As measured, PbS (Fm-3m) has an electron affinity of 4.6 eV (300 K). the B1 PbS(001) surface (18.0 Å thick layer) was studied in r2SCAN, where its electron affinity equals 3.15 eV.
the tetragonal MgHfN2(110) surface [I-42d, No. 122] (5.1 Å thick layer) was studied in PBE, where its electron affinity equals 2.69 eV.
The (100) surface of CoNbO4 [C2/m] (11.5 Å film) was studied in PBE, where its electron affinity equals 6.67 eV.
Within r2SCAN+D3(BJ), an atomically thin sheet of hexagonal InGaTe2 [P63mc, No. 186] (3L) (remark: doubtful) is found to have an electron affinity of 3.96 eV.
Within WC, a sheet of Ge2SSe [P21/m] (2 layers) is found to have an electron affinity of 3.68 eV.
Within HSE06@PBE, an atomically thin sheet of PbPTe3 is found to have an electron affinity of 3.80 eV.
A sheet of Si3H (with Br for the outermost H) was studied in r2SCAN, where its electron affinity equals 4.42 eV.
Within PBE, an atomically thin sheet of monoclinic SnPtS4 [P2/m, No. 10] (layer number N = 1) is found to have an electron affinity of 4.88 eV.
In experiments on GeSe (Pnma), the electron affinity is 4.27 eV (ionisation energy less the band gap). An atomically thin sheet of orthorhombic GeSe (3L) was studied in LDA, where its electron affinity equals 3.91 eV.
A film with its surfaces parallel to the (001) planes of CsI (approx. thickness 8 Å, Rb instead of the outermost Cs) was studied in HSE03, where its electron affinity equals 1.61 eV.
Within LDA, the trigonal GeSi3(11-20) surface [P3m1, No. 156] (H-terminated 7.7 Å slab) is found to have an electron affinity of 3.40 eV.
the trigonal TiSiC2(11-20) surface [P3m1, No. 156] (4.9 Å thick layer) was studied in HSEsol, where its electron affinity equals 3.49 eV.
Within PBEsol, V(Se) (q = 0) in a sheet of Al4TeSeS2 (32-atom supercell) (remark: doubtful) is found to have an electron affinity of 4.10 eV.
the hexagonal Y2ScAlO6(11-20) surface [P-6m2, No. 187] (5.3 Å thick layer) was studied in WC, where its electron affinity equals 1.55 eV.
When MoS2 (P63/mmc) is measured, the electron affinity is 4 eV. Within PBE0@PBE, an atomically thin sheet of 3R-MoS2 (2L) (remark: doubtful) is found to have an electron affinity of 3.56 eV.
the rhombohedral ScAlO3(11-20) surface [R3c, No. 161] (7.6 Å thick layer) was studied in PBEsol, where its electron affinity equals 2.88 eV.